Computed values

compound & space group & method & volume per atom [Å³/atom] & experiment \\
\hline
CSe$_{2}$Ta$_{2}$ & No. 164 & vdW-DF-cx & 16.9 & - \\
BeO$_{2}$Zn & No. 122 & r2SCAN+rVV10 & 8.9 & - \\
C$_{3}$Ca$_{2}$K$_{2}$O$_{9}$ & No. 146 & r2SCAN+rVV10 & 12.9 & volume = 13.15 Å³/atom (293 K, diffraction) \\
Ag$_{16}$Mg$_{7}$O$_{32}$Te & No. 82 & PBEsol & 11.5 & - \\
CaY & R-3m & r2SCAN & 37.4 & - \\
calcium manganese oxide (CaMnO$_{3}$) & No. 62 & r2SCAN & 10.2 & - \\
Hf$_{4}$N$_{3}$ & No. 160 & PBEsol & 13.0 & - \\
As$_{3}$LiO$_{12}$Zr$_{2}$ & No. 167 & r2SCAN+rVV10 & 14.9 & - \\
BaMn$_{2}$O$_{3}$ & No. 71 & r2SCAN & 14.0 & volume = 14.23 Å³/atom (diffraction) \\
ordered Hf$_{0.2}$Ti$_{0.8}$Te$_{2}$ & No. 164 & r2SCAN+rVV10 & 27.9 & - \\
perovskite DyO$_{3}$V & - & r2SCAN & 11.2 & - \\
delafossite CuGaO2 & R-3m & r2SCAN+rVV10 & 10.8 & volume = 11.32 Å³/atom (diffraction) \\
AcBi$_{2}$Hg & No. 123 & r2SCAN+rVV10 & 31.0 & - \\
Bi$_{3}$Nb$_{12}$O$_{36}$W & No. 1 & r2SCAN & 12.9 & - \\
CoNdSi & No. 129 & r2SCAN & 19.1 & - \\
Ba4Hf3TiO12 & Im-3m & r2SCAN+rVV10 & 14.0 & - \\